At the MACE-MPA-0 (machine-learned potential) level, NiCo$_2$B (Pnma) shows a shear modulus (Hill average) of 93.01 GPa, a Young's modulus (Hill average) of 246.1 GPa, a Poisson's ratio (Hill average) of 0.323, a longitudinal speed of sound in a polycrystal of 6.557 km/s, a transverse speed of sound in a polycrystal of 3.351 km/s and an elastic Debye temperature of 529.8 K. According to MACE-MPA-0 (machine-learned potential), CoIrPAs (Pmm2) has a volume of 14.6 Å³/atom. According to LDA, scandium niobate (ScNbO$_4$) (P$\bar{4}$m2) (same cell size and shape as AlNbO$_4$) has a mean distance to the nearest neighbour of 1.973 Å and a mean distance from the Sc site to its 4 nearest neighbours of 2.006 Å. At the PBEsol level, GeC$_3$ (Imm2) shows a volume of 8.6 Å³/atom. According to PBEsol+D3, ordered Cd$_{0.5}$Zn$_{0.5}$F$_2$ (Cmmm) (3 GPa) (remark: without LO-TO splitting) has a highest zone-center phonon frequency of 525 cm-1. According to PET-OMAD-S (machine-learned potential), BAlN$_2$ (P$\bar{4}$m2) has a volume of 8.1 Å³/atom. According to HSE06@PBE, MgBeSe$_4$ (P2$_1$/c) has a calculated smallest direct gap of 2.156 eV. According to SevenNet-0 (machine-learned potential), Sc$_2$BiAlO$_6$ (P$\bar{6}$m2) has an elastic constant C11 of 201.7 GPa, an elastic constant C12 of 217.4 GPa, an elastic constant C13 of 109.5 GPa, an elastic constant C33 of 233.3 GPa and an elastic constant C44 of 50.08 GPa. According to GFN1-xTB (tight binding), 27R-silicon carbide (+3.6% axial strain in the [1$\bar{1}$00] direction) has a calculated smallest direct gap of 3.046 eV. In experiments on unstrained SiC (3C, F-43m), the smallest direct gap is 6.0 eV (298 K). At the PBEsol level, SrPbHf2O6 (I-42m) shows a calculated smallest direct gap of 3.443 eV. At the WC level, HgMnSSe (P3m1) (remark: not the ground state) shows a net magnetic moment of 1.25 μB/atom. According to PBE, TiFe6Ge6 (P6/mmm) has a density of 7.744 g/cm³, a mean distance to the nearest neighbour of 2.513 Å, a lattice constant a of 5.017 Å, a lattice constant c of 8.054 Å and a mean distance from the Ti site to its 20 nearest neighbours of 3.066 Å. Experiment gives it a = 4.998, c = 7.987 Å (2 K, powder neutron diffraction). At the PBEsol level, Sc$_2$GaAlO$_6$ (R3) (remark: doubtful) shows a hole mass (harmonic mean over directions) of 2.459 m_e. According to LDA, KCuZrS3 (Cmcm) (+2% biaxial strain in the (100) plane, other dimensions held) (remark: doubtful) has a mean electron effective mass of 0.58 m_e. According to PBE, La$_4$AgHgCu$_2$Sb$_8$ (I$\bar{4}$2m) (-3% axial strain in the [001] direction) has a lattice constant a of 6.345 Å, a lattice constant c of 20.69 Å, a density of 7.837 g/cm³, a mean distance to the nearest neighbour of 3.030 Å, a shortest distance from Cu to its first shell of neighbours of 2.843 Å and a longest distance from Cu to its first shell of neighbours of 3.477 Å. At the PBEsol level, a sheet of molybdenum diselenide (MoSe$_2$) (+1% in-plane uniaxial strain perpendicular to the shortest lattice vector) shows a calculated band gap of 1.53 eV. At the PBEsol level, Mn3CuZn4 (Cmmm) (+3.6% shear strain between [010] and [001]) shows a mean distance to the nearest neighbour of 2.563 Å, a shortest distance from Cu to its first shell of neighbours of 2.549 Å and a longest distance from Cu to its first shell of neighbours of 2.782 Å. At the r²SCAN level, YZrNO$_2$ (Pmma) shows a hole mass (harmonic mean over directions) of 0.519 m_e. At the PBEsol level, In$_2$GaP$_3$ (P3m1) shows a hole mass (harmonic mean over directions) of 0.141 m_e. At the MACE-MPA-0 (machine-learned potential) level, Pb2SnTiO6 (I4mm) shows a lowest optical phonon at the zone centre (negative if imaginary) of 31.24 cm⁻¹. According to PBE, cubic barium chloride (Fm$\bar{3}$m) (uniaxial ε_[001] = +1.5%, ε$_⊥$ = 0) has a static dielectric constant of 8.7. Experiment gives unstrained BaCl2 (Pnma) a static permittivity of 9.81 (298 K). At the r2SCAN+D3(BJ) level, a sheet of Cd$_2$ZnCl$_6$ (biaxially strained in plane by +1.2%) shows a calculated smallest direct gap of 5.008 eV. At the PBEsol level, ordered AlAs$_{0.5}$Sb$_{0.5}$ (R3m) shows a mean electron effective mass of 0.10 m_e. At the PBEsol level, ordered CdSe$_{0.5}$Te$_{0.5}$ (Pmn2$_1$) shows a calculated smallest direct gap of 0.316 eV.